| Compound | Symmetry | System | lab value | Functional | Remark | Result |
|---|---|---|---|---|---|---|
| TaWMo (110) surface | I4mm | film 4.5 angstroms in thickness | - | PET-OMAD-S (machine-learned potential) | - | surface formation energy 3.01 J m⁻² |
| La2FeAlO6 | R-3 | neutral Al monovacancy, 40 atoms per supercell, pure elements as reference | - | DFT (LDA) | doubtful: it includes the strain energy of another functional's geometry | E_form 6.93 eV |
| cubic perovskite strontium titanate | - | Ca atom occupying a Sr lattice site, 1/8 substitution | undoped SrTiO3 (Pm-3m): band gap 3.2 eV (bulk) | hybrid DFT (HSE06) | - | calculated largest energy gap near the Fermi level 3.304 eV; calculated E_LUMO − E_HOMO 3.304 eV |
| GeSSe | P3m1 | sheet, 4-layer-thick film | - | PBE+D3(BJ) | - | mean nearest-neighbour distance 2.478 Å; height difference Δz between the highest and lowest atoms 20.48 Å; average layer-to-layer distance 5.857 Å |
| cubic trivanadium silicide | - | neutral Si on the vanadium site, simulation box of 32 atoms | - | DFT (r2SCAN) | - | density of states N(E) averaged over approximately EF ± 0.4 eV 0.977 states/eV per atom |
| Nb3N5 (001) surface | Cmcm | film 15.5 angstroms in thickness | - | PW91 | - | EA 3.71 eV |
| α-quartz silica (0001) surface | - | film 9.1 angstroms in thickness | SiO2 (quartz, P3121): mean surface energy 0.78 J/m² (powder) | PW91 | doubtful: it includes the strain energy of another functional's geometry | surface formation energy 2.21 J m⁻² |
| WP2 | C2/m | - | a = 8.49, b = 3.162, c = 7.456 Å (alpha, monoclinic OsGe2-type, single crystal, single-crystal X-ray diffraction, on the paper's own axes), density 9.3 g/cm³ (α) | DFT (PBEsol) | - | lattice constant a 8.466 Å; b 3.151 Å; lattice constant c 7.455 Å; crystallographic density Dx 9.407 g/cc; mean nearest-neighbour distance 2.381 Å; interaxial angle β in the conventional cell 119.2 ° |
| CdMgTe2 (11-20) surface | P3m1 | film 4.6 angstroms in thickness | - | HSE06@PBE | - | calculated smallest valence-to-conduction band gap at the same k-point 3.334 eV |
| CsCl-type HfRu (110) surface | - | film 11.3 angstroms in thickness | - | DFT (PBEsol) | - | work function φ 4.44 eV |
| InAlPSb (11-20) surface | R3m | film 6.4 angstroms in thickness | - | HSE06@PBE | - | EA 4.44 eV |
| Ag3Au | - | (111) film, thickness of about 7 Å, with substitution of the outermost Ag by Cd | - | DFT (PBE) | - | work function φ 4.18 eV |
| TiTaSi4 (010) surface | Amm2 | film 3.5 angstroms in thickness | - | DFT (PBE) | - | work function φ 4.75 eV |
| W2Mo2SSe7 | Pm | - | - | GFN1-xTB (tight binding) | doubtful: it relaxed to a cell whose proportions differ from the given one's by over 8% | calculated largest energy gap near the Fermi level 1.159 eV; calculated E_LUMO − E_HOMO 1.159 eV |
| MnSiSb2 | P3m1 | (11-20) surface, 8.1 Å film | - | DFT (PBEsol) | - | density of states N(E) averaged over approximately EF ± 0.2 eV 0.645 states/eV per atom; spin polarisation of the electronic states near the Fermi level -7.93 %; maximum atom-resolved spin moment 3.210 Bohr magnetons |
| GeSi2 (010) surface | Imma | H-terminated 17.5 Å slab | - | HSE06@PBE | - | EA 3.45 eV |
| Au3AgIn | P3m1 | neutral In on the Au site (next to 3 Ag, 6 Au and 2 In), 30 atoms per supercell, pure elements as reference | - | DFT (r2SCAN) | - | E_form -0.08 eV |
| rutile VO2 | P42/mnm | (100) surface, 4.5 Å film | - | DFT (LDA) | - | surface formation energy 1.24 J m⁻² |
| Sr2ZrMnO6 | P4/mmm | - | - | PET-OMat-S (machine-learned potential) | - | V/N 13.3 A^3/atom |
| HfZrS4 | C2/m | sheet, 2 layers | - | PBE+D3(BJ) | - | calculated electronic band gap 1.03 eV |
| PbSnSe2 | P1 | neutral Se monovacancy (site 4 of 6), simulation box of 24 atoms | - | DFT (PBEsol) | - | average outward breathing displacement of the defect's nearest neighbours -0.097 Å; max. displacement of host atoms 0.240 Å |
| Na3AgIn2 | Fd-3m | neutral In on the Na site, simulation box of 24 atoms | - | DFT (PBEsol) | doubtful: the average over energy may be far from the value at the Fermi level itself, and can even change the other way | density of states N(E) averaged over approximately EF ± 0.4 eV 0.356 states/eV per atom |
| WMoSe4 | P-6m2 | Cr substituting for Mo, 1 in 4 | - | PET-OMat-S+D3(BJ) (machine-learned potential) | - | substitution energy E_sub 0.65 eV |
| TiBr3Cl | C2 | - | - | DFT (r2SCAN) | doubtful | electron effective mass m* 4.52 m_0 |
| tetragonal γ-lithium aluminate (001) surface | - | film 7.9 angstroms in thickness | - | PBEsol+D3 | - | EA 2.58 eV |
| Fe2PtPd (110) surface | Pmmm | film 8.8 angstroms in thickness | - | EAM (force field) | - | surface formation energy 2.00 J m⁻² |
| BaNi2As2 (001) surface | C2/m | film 11.9 angstroms in thickness | - | DFT (PBE) | - | work function φ 4.12 eV |
| CdZn2O3 (010) surface | Imm2 | film 5.0 angstroms in thickness | - | DFT (PBEsol) | - | EA 4.91 eV |
| TiAl3O6 | R3 | - | - | BLYP | doubtful: it includes the strain energy of another functional's geometry | ΔEf -3.16 eV atom⁻¹ |
| alumina | - | (0001) film, ≈13-Å-thick layer | - | DFT (PBEsol) | - | calculated smallest valence-to-conduction band gap at the same k-point 4.915 eV |
| lutetium nickel borocarbide (100) surface | I4/mmm | film 6.9 angstroms in thickness | - | DFT (PBEsol) | - | mean nearest-neighbour distance 1.814 Å; separation of the film's two opposite outermost atomic planes 5.369 Å; shortest interatomic distance d_min 1.456 Å |
| Au5CuSn6 | C2/m | Ag atom occupying an Au lattice site (site 1 of 3), 1/15 substitution | - | DFT (PBEsol) | - | substitution energy E_sub 0.40 eV |